Computed values

TaVSn (Imma)
functional: optPBE-vdW
DOS near EF (about ±0.2 eV): 0.795 states/eV per atom

VWO5 (P4/n)
functional: HSE06+D3(BJ)
Voigt–Reuss–Hill shear modulus: 33.60 GPa
VRH-averaged elastic modulus E: 73.35 GPa
elastic constant C11: 119.4 GPa
elastic constant C12: -16.43 GPa
elastic constant C13: 14.36 GPa
elastic constant C33: 33.26 GPa

WVS3Se (P3m1), +1.5% biaxial strain in the (0001) plane
functional: DFT (LDA)
DOS near EF (about ±0.2 eV): 0.409 states/eV per atom
spin polarization near the Fermi level: -41.46 %
maximum atom-resolved spin moment: 0.556 μB

ordered Hf0.5Zr0.5O2 (Cmmm)
functional: rSCAN
remark: doubtful: it includes the strain energy of another functional's geometry
energy relative to the P-4m2 phase: 12.80 meV per atom

BaTaBiO6 (P312)
functional: DFT-PBEsol
average volume per atom: 16.4 A^3/atom

ordered Sc0.5Al0.5N (Pmmm)
functional: DFT-PBEsol
remark: without LO-TO splitting
highest optical phonon frequency at Γ: 746 cm^-1

CaCu4In (F-43m), -1.5% uniaxial strain along [001]
functional: PET-OMat-S (machine-learned potential)
remark: without LO-TO splitting
highest optical phonon frequency at Γ: 246 cm^-1

GaAlO2 (R-3m), +2.4% uniaxial strain along [1-100]
functional: DFT (r2SCAN)
c-axis lattice parameter: 18.15 Å
mass density: 5.102 g/cm^3
average distance from each atom to its closest neighbor: 1.931 Å
smallest first-neighbour distance of aluminum: 1.890 Å
longest Al–neighbour distance in the first coordination sphere: 1.922 Å
mean transverse normal strain: -0.337 %

CaPtN (P4_2/mmc), +1.5% biaxial strain in the (110) plane
functional: hybrid DFT (HSE06)
average volume per atom: 17.2 A^3/atom

ordered Mg0.25Zn0.75S0.5Se0.5 (R3m)
functional: WC
calculated Eg: 1.62 eV

In3Ga3P5As (P3m1)
functional: DFT (r2SCAN)
average volume per atom: 23.4 A^3/atom

Sr4PN3 (Cm)
functional: PET-OMAD-S (machine-learned potential)
bulk modulus B: 29 GPa

V3Co2Ir (C2/m)
functional: DFT (r2SCAN)
ΔEf: -0.21 eV per atom

Hf2MnRh (P4/mmm)
functional: rSCAN
ΔEf: -0.58 eV per atom

WC-type zirconium monotelluride, +0.8% biaxial strain in the (10-10) plane
functional: DFT (LDA)
remark: without LO-TO splitting
highest optical phonon frequency at Γ: 209 cm^-1

ordered Cd0.5Zn0.5In2O4 (R3m)
functional: DFT-PBEsol
lowest zone-center optical phonon frequency (negative if imaginary): 77.47 cm^-1

L10 CoPt, +2.4% uniaxial strain along [110]
functional: hybrid DFT (HSE06)
DOS near EF (about ±0.2 eV): 0.392 states/eV per atom
spin polarization near the Fermi level: -44.68 %
maximum atom-resolved spin moment: 2.359 μB
experiment: CoPt (P4/mmm): ordered moment 1.7 μB (for Co, on a powder)

barium tritelluride (C2/m)
functional: DFT-PBEsol
average volume per atom: 35.7 A^3/atom

Sr2MnWO6 (I4/m)
functional: hybrid DFT (HSE06)
remark: not the ground state
calculated Eg: 2.44 eV

RuNi (P4/nmm)
functional: hybrid DFT (HSE06)
calculated Eg: 0.00 eV

LaPdSi (P-6m2), +2.4% uniaxial strain along [1-100]
functional: HISS+SOC
DOS near EF (about ±0.2 eV): 0.535 states/eV per atom
mean Fermi velocity ⟨vF⟩: 5.276 10⁵ m/s
total energy per atom referenced to zero strain: 3.366 meV per atom
uniaxial stress (tension positive): 1.847 GPa

KNa2SbSeS3 (Cm)
functional: DFT (r2SCAN)
ΔEf: -1.00 eV per atom

thortveitite-type scandium disilicate
functional: DFT (LDA)
average volume per atom: 11.2 A^3/atom
experiment: volume 11.47 Å³/atom (diffraction)

ordered Sn0.5Si0.5O2 (Cmmm), -1% uniaxial strain along [001]
functional: hybrid DFT (HSE06)
calculated direct gap Eg,dir: 4.155 eV